| Compound | Symmetry | observed | Theory | Remark | Volume [Å3/atom] |
|---|---|---|---|---|---|
| hexagonal HoMnO₃ | P6₃cm | volume = 12.43 Å³/atom (diffraction) | BLYP | - | 13 |
| Ni2TiAl | Fm-3m | - | revPBE+D3 | - | 12 |
| β-K3AlF6 | I4/m | - | HSE06+D3 | - | 15 |
| B2 HfRu | - | volume = 16.77 Å³/atom (diffraction) | SCAN | - | 17 |
| orthorhombic BiSeI | Pnma | volume = 32.34 Å³/atom (293 K, diffraction) | revPBE+D3 | - | 31 |
| EuCd2P2 | P-3m1 | - | LDA | - | 21 |
| monoclinic BiVO₂(SeO₃)₂ | P2₁/c | volume = 13.71 Å³/atom (293 K, diffraction) | HSE06+D3 | - | 13 |
| hexagonal SrIn₂As₂ | P6₃/mmc | - | PBEsol, at 300 K with vibrations, on the crystal relaxed again in that | - | 28 |
| C-type Y₂O₃ | - | volume = 14.91 Å³/atom (diffraction) | PBE | - | 15 |
| AlB2-type ScB2 | P6/mmm | volume = 10.08 Å³/atom (diffraction) | PBEsol | - | 10 |
| empressite (AgTe) | - | volume = 25.74 Å³/atom (diffraction) | vdW-DF2 | it relaxed far from the starting structure | 32 |
| SrO2 | I4/mmm | volume = 13.76 Å³/atom (diffraction) | AM05 | - | 14 |